Q: What does revPBE give for GaAuRu₂ [P4/mmm]?
A: The volume is 15.1 Å³/atom.

Task: estimate the LDA result for Sr2PbNbO6 [Fm-3m].
Answer: electronic DOS in a window of about ±0.2 eV centered on the Fermi energy 0.181 states/eV per atom

Task: estimate the PBE result for half-Heusler BiPdYb.
Answer: volume 25.6 Å³/atom

Task: estimate the PBEsol result for Ca3CdO4 [P4/mmm].
Answer: formation energy from the elements -2.56 eV/atom

Task: estimate the PBEsol result for Nb2Se5 [I4/mmm] (at 4 GPa).
Answer: volumetric strain -11.91 %

Q: What does PBEsol give for HfTi2N3 [I4/mmm] (+2.4% biaxial strain in the (100) plane)?
A: The electronic DOS in a window of about ±0.2 eV centered on the Fermi energy is 0.373 states/eV per atom, the energy relative to the unstrained structure is 18.98 meV atom⁻¹ and the average in-plane stress (tensile positive) is 12.39 GPa.

Task: estimate the PBE result for nickel cobalt sulfide (NiCo₂S₄) [Fd3̄m].
Answer: electronic DOS in a window of about ±0.4 eV centered on the Fermi energy 0.526 states/eV per atom

Task: estimate the PBEsol result for Cs2ZnS2O6 [R-3m].
Answer: lowest optical phonon frequency at Γ (imaginary shown as negative) 78.99 cm⁻¹

Task: estimate the PBEsol result for Ru2Co [P-3m1].
Answer: orientation-averaged ρλ product 5.727 10⁻¹⁶ Ω m², in-plane ρ_0 × λ (⊥ c) 5.387 10⁻¹⁶ Ω m² and c-axis resistivity–mean free path product 6.553 10⁻¹⁶ Ω m²

Q: What does PBEsol give for TiZr₃N₂ [Pm] ((010) in-plane biaxial strain of +2.4%)?
A: The lattice constant a is 5.405 Å, the b lattice parameter is 3.173 Å, the unit-cell parameter c is 10.73 Å, the crystal density is 6.307 g/cm³, the average nearest-neighbor distance is 2.190 Å and the minimum first-shell distance around Ti is 2.087 Å.

Task: estimate the HSE06@PBE result for InGaO3 [R3c].
Answer: calculated VBM–CBM gap 3.32 eV
In the lab, InGaO3 (β-Ga2O3 type, C2/m) shows a band gap of 3.3 eV (approximate).

Task: estimate the PET-OMat-S (machine-learned potential) result for Cs2ZnS2 [Ibam] (remark: without LO-TO splitting).
Answer: highest optical phonon frequency at Γ 276 cm⁻¹

Q: What does MACE-MPA-0+D3(BJ) (machine-learned potential) give for ZnCd₂MgSe₄ [Cm]?
A: The formation energy from the elements is -0.76 eV/atom.

Q: What does LDA give for NiCoSi₄ [R3̄m] (-2.4% biaxial (0001) strain at constant perpendicular cell length)?
A: The electronic DOS in a window of about ±0.4 eV centered on the Fermi energy is 0.179 states/eV per atom.

Q: What does PBE+D3(BJ) give for MoWS₂Se₂ [P6̄m2]?
A: The directionally averaged hole effective mass (harmonic mean) is 0.756 m0, the Voigt–Reuss–Hill shear modulus is 45.15 GPa, the E_Hill is 108.3 GPa, the elastic tensor component C11 is 218.2 GPa and the elastic tensor component C12 is 46.21 GPa.

Q: What does PBEsol give for aluminum nitride (AlN) ((101̄0) in-plane biaxial strain of -0.8%) (remark: without LO-TO splitting)?
A: The highest optical phonon frequency at Γ is 725 cm⁻¹.
In experiments on AlN (F-43m), the highest zone-centre phonon is 646 cm⁻¹ (film, infrared spectroscopic ellipsometry).